DFT results

r²SCAN+D3(BJ)-ATM predicts that orthorhombic GaAl3As4 (Amm2) (ε_[100] = -3%, uniaxial) (remark: without LO-TO splitting) has a highest-frequency Γ mode without LO–TO splitting of 401 cm^-1.
RPBE predicts that SnSSe (R3m) (on the lattice of MoSSe) has a computed electronic band gap of 0.00 eV. When SnSSe (alloy, P-3m1) is measured, the band gap is 1.59 eV (nanostructure, diffuse reflectance).
GGA-PBE gives an atomically thin sheet of GST124 (GeSb2Te4) (remark: doubtful) an ionization potential (IP) of 5.26 eV.
LDA gives ZnGeN2 (P-6m2) a mean atomic volume of 12.3 Å3/atom. Experimentally, ZnGeN2 (Pna21) has a volume of 11.40 Å³/atom (diffraction).
MACE-MPA-0 (machine-learned potential) gives NiCr2O4 (Fd-3m) (+1.5% biaxial strain in the (001) plane) a mean atomic volume of 10.8 Å3/atom. In experiments on unstrained NiCr2O4 (Fd-3m), the volume is 10.24 Å³/atom (302 K, diffraction).
LAK gives tetragonal Nb3Mo3C4 (P4mm) (at 5 GPa) a DOS near EF (about ±0.2 eV) of 0.443 states/eV per atom.
vdW-DF predicts that tetragonal HfWO5 (I4mm) has a computed electronic band gap of 1.52 eV.
PET-MAD-S 1.6 (machine-learned potential) predicts that monoclinic Pt4SiHf3 (Pm) has an enthalpy of formation of -1.01 eV/atom.
MACE-MPA-0 (machine-learned potential) gives MgZn4CdTe6 (C2) (remark: without LO-TO splitting) a highest-frequency Γ mode without LO–TO splitting of 238 cm^-1.
GGA-PBEsol gives orthorhombic AuAlZr2O6 (Pmm2) (at 5 GPa) a mean atomic volume of 12.7 Å3/atom.
PET-MAD-S 1.6 (machine-learned potential) gives trigonal Sn2Pb5Si (P3m1) (remark: without LO-TO splitting) a highest-frequency Γ mode without LO–TO splitting of 296 cm^-1.
GLLB-SC gives hexagonal In2SeS (P-6m2) (ε_[11-20] = -1.5%, uniaxial) an orientationally averaged effective hole mass (harmonic average) of 0.282 m₀.
r²SCAN predicts that Hf2TiIrSi4 (Pm) (-0.75% uniaxial strain along [010]) has a mean atomic volume of 15.6 Å3/atom.
MACE-MPA-0 (machine-learned potential) gives trigonal ScGaN2 (P3m1) a lowest ω_opt(Γ) (< 0 if imaginary) of 119.6 cm^-1.
GGA-PBE gives cubic BaFeO3 (+1% (001) biaxial strain) a computed electronic band gap of 0.00 eV.
GGA-PBE predicts that trigonal Sc2Al3BN6 (P3m1) (remark: doubtful) has a me* of 2.06 m₀.